1. γ-InSe (space group R3m), sheet, 1 layer: PBE+D3(BJ) theoretical VBM–CBM gap 1.62 eV; vs observed: InSe (gamma, layered, R3m): optical gap 1.55 eV (few layers, 4 layers, 300 K, photoluminescence)
2. GeO8Si2Sn (space group #12), neutral vacancy on the Si sublattice (VSi), supercell size: 36 atoms: WC (remark: doubtful: the moment doesn't fit the electron count, so bands are partly filled on this k-mesh) theoretical maximum gap around the Fermi energy 2.294 eV, theoretical energy gap between occupied and unoccupied states 0.000 eV
3. CaTe, (110) film, about 9 Å thick: HSE06 IP 4.87 eV
4. TlI (space group Cmcm), sheet, 1 layer: HSE06@PBE theoretical direct band gap 3.398 eV; vs observed: bulk TlI (Cmcm): band gap 2.79 eV
5. β-YPS (110), d_slab = 5.4 Å: HSE03 IP 7.07 eV
6. Al3AsP2 (010) (space group #44), d_slab = 5.9 Å: PBEsol γ_surf 1.04 J/m²
7. HfS2Se2Sn (space group #156), F dopant on a S site (FS) (next to 3 Hf), substituted fraction x = 1/8: r²SCAN+D3(BJ) substitutional energy -1.32 eV
8. Al2B3N4P (space group Cm), neutral N vacancy (next to 2 B), 30-atom cell: PBEsol theoretical energy gap between occupied and unoccupied states 0.000 eV
9. lanthanum strontium aluminate (space group #107), Hg dopant on an Al site (HgAl), substituted fraction x = 1/5: r2SCAN net spin magnetic moment per cell 1 Bohr magnetons, largest atomic spin magnetic moment 0.230 Bohr magnetons
10. AgCuS (space group Cmcm), (010) surface, 13.4 Å film: r2SCAN CBM depth below vacuum 4.38 eV
11. GaInSSe (space group #160), 2D sheet, 3-layer-thick film: PBE+D3(BJ) (remark: doubtful) CBM depth below vacuum 4.74 eV
12. Co2NiSi6 (cobalt nickel silicide) (space group #139), (101) surface, d_slab = 14.8 Å: PBEsol work function Φ 4.82 eV
13. niobium oxydiiodide (space group #5), 2D sheet, 1 layer thick: MACE-MPA-0 (machine-learned potential) (remark: doubtful: it includes the strain energy of another functional's geometry) formation enthalpy -1.44 eV atom⁻¹
14. InGaN2 (indium gallium nitride) (space group #26), (010) surface, d_slab = 11.8 Å: HSE06@PBE theoretical VBM–CBM gap 1.29 eV; vs observed: In0.5Ga0.5N (alloy, wurtzite, P63mc): band gap 1.75 eV (film, 295 K, optical absorption)
15. AlIn4N2Sb3 (space group #160): PET-MAD-S 1.6 (machine-learned potential) formation enthalpy 0.14 eV atom⁻¹
16. TiAlO3 (space group R-3), Pb substituting for Ti, 1 in 8: optB88-vdW N(E) within ~0.4 eV of EF 0.264 states/eV per atom, near-EF spin polarization 76.67 %, net spin magnetic moment per cell 6 Bohr magnetons, largest atomic spin magnetic moment 0.819 Bohr magnetons